Ga2BPAs2 (space group Imm2, #44), under biaxial strain of +1% in the (001) plane by r²SCAN => direction-averaged hole mass mh (harmonic mean) 0.186 mₑ, strain energy per atom 1.984 meV/atom, avg. in-plane stress (+ = tension) 1.685 GPa
Ru2Ir3Co (space group Amm2) by rSCAN => total magnetic moment per atom 0.34 μB/atom
Ti5Fe3 (space group Cmmm, #65) by MACE-MPA-0 (machine-learned potential) => lowest ω_opt(Γ) (< 0 if imaginary) 156.6 cm⁻¹
ZrTiSi (space group I4/mmm, #139) by PBEsol+DMFT => maximum dynamically screened moment of a d shell in the paramagnetic state 0.305 Bohr magnetons, max. d-shell μ_inst 1.659 Bohr magnetons, mass enhancement m*/m 1.224
ScSb (space group P63/mmc) by WC => calculated bandgap energy 0.00 eV
Cd2OSe (space group P4/nmm) by HSE => enthalpy of formation -0.77 eV/atom
HT-TiPtGe (space group Pnma), -0.75% biaxial strain in the (001) plane by PET-OMat-S (machine-learned potential) => strain energy per atom 1.484 meV/atom, avg. in-plane stress (+ = tension) -2.019 GPa
MgCrF5 (space group C2/c, #15) by GGA-PBEsol => V/N 11.9 Å3/atom
Ta (space group Fm-3m, #225) by GGA-PBEsol => V/N 18.2 Å3/atom [measured: Ta (P-421m): volume 18.41 Å³/atom (diffraction)]
LuZnSn2 (space group P4/nmm, #129) by PET-OMAD-S (machine-learned potential) => bulk modulus B 74 GPa
KHf2PbO6 (space group C2/c) by HSE (remark: doubtful: it includes the strain energy of another functional's geometry) => enthalpy of formation -2.57 eV/atom
W2P3 (space group C2/m), on the lattice of W2As3 by GGA-PBEsol => D(E) averaged from about 0.2 eV below to about 0.2 eV above EF 0.370 states/eV per atom
V3Si2C2N3 (space group R3m, #160) by GGA-PBEsol => D(E) averaged from about 0.2 eV below to about 0.2 eV above EF 0.468 states/eV per atom, near-EF spin polarization 3.47 %, maximum site-projected spin moment 0.290 Bohr magnetons
InCrFCl2 (space group P4/mmm, #123), 120° magnetic spiral by HSE => total magnetic moment per atom 0.00 μB/atom
Cs2AgBr7 (space group I4/mmm, #139), cell parameters taken from Rb2AgBr7 by DFT-LDA (remark: doubtful: the gap is so narrow that the bands may be crossed or inverted) => calculated bandgap energy 0.10 eV
In3Al3Se2Te4 (space group Cm, #8), under biaxial strain of -1% in the (001) plane by HSE06+D3 => unit-cell parameter a 18.68 angstrom, cell parameter along the b axis 4.013 angstrom, lattice parameter c 10.59 angstrom, calculated density 4.754 g cm⁻³, average nearest-neighbor distance ⟨dNN⟩ 2.623 angstrom, distance from aluminum to the closest atom in its first coordination shell 2.489 angstrom
In4Ga3N6Sb (space group R3m, #160) by GGA-PBEsol => V/N 15.9 Å3/atom
BaVNiP2 (space group I-4m2), +2% biaxial strain in the (001) plane, other dimensions held by GGA-PBEsol => average nearest-neighbor distance ⟨dNN⟩ 2.526 angstrom, distance from barium to the closest atom in its first coordination shell 3.381 angstrom, maximum first-shell Ba–neighbour separation r_max 3.939 angstrom
Au3Cu2 (space group R-3m, #166) by HSE => enthalpy of formation 0.02 eV/atom
NbCo2NiSi5 (space group P3m1, #156), +1.5% [1-100] uniaxial strain, lateral dimensions fixed by r²SCAN => average nearest-neighbor distance ⟨dNN⟩ 2.324 angstrom, distance from silicon to the closest atom in its first coordination shell 2.282 angstrom, maximum first-shell Si–neighbour separation r_max 2.805 angstrom
MgMnRu2 (space group R-3m), -1.5% biaxial strain in the (0001) plane by GGA-PBEsol => calculated bandgap energy 0.00 eV
IrRe3 (space group Pm-3m) by SOGGA => longitudinal wave velocity of the polycrystalline aggregate 5.763 km/s, transverse wave speed cT in a polycrystalline solid 3.252 km/s, Debye temperature (elastic) 444.1 K
Zn3Pb5Se4Te4 (space group Cm, #8) by GGA-PBEsol => V/N 33.1 Å3/atom
Sr2Mn3Bi2O2 (space group I4/mmm, #139), NSP calculation by GGA-PBEsol (remark: doubtful) => energy difference ΔE with respect to the ferromagnetically initialised state 564.2 meV per Mn atom
HfS3 (space group P21/m) by HSE06+D3 => CBM effective mass 0.59 mₑ
UCo2Ge2 (space group P4/mmm, #123) by HSE (remark: doubtful) => V/N 16.8 Å3/atom [measured: UCo2Ge2 (I4/mmm): volume 15.81 Å³/atom (diffraction)]
Ca2Co2SiN (space group Immm), -1.5% biaxial strain in the (010) plane, other dimensions held by PBEsol+DMFT => calculated bandgap energy 0.00 eV
Y6Ga2N (space group Fm-3m, #225) by MACE-MPA-0 (machine-learned potential) => V/N 24.2 Å3/atom
BaAgCu2 (space group R-3m, #166) by HSE => lowest ω_opt(Γ) (< 0 if imaginary) 47.08 cm⁻¹
CaSc2O4 (space group Pnma) by GGA-PBEsol => calculated min. direct gap 3.443 eV
NaAlSe2 (space group P-3m1, #164) by SevenNet-0+D3(BJ) (machine-learned potential) (remark: without LO-TO splitting) => highest Γ-point phonon frequency 349 cm⁻¹
ScAgV2O7 (space group C2, #5) by HSE => V/N 13.8 Å3/atom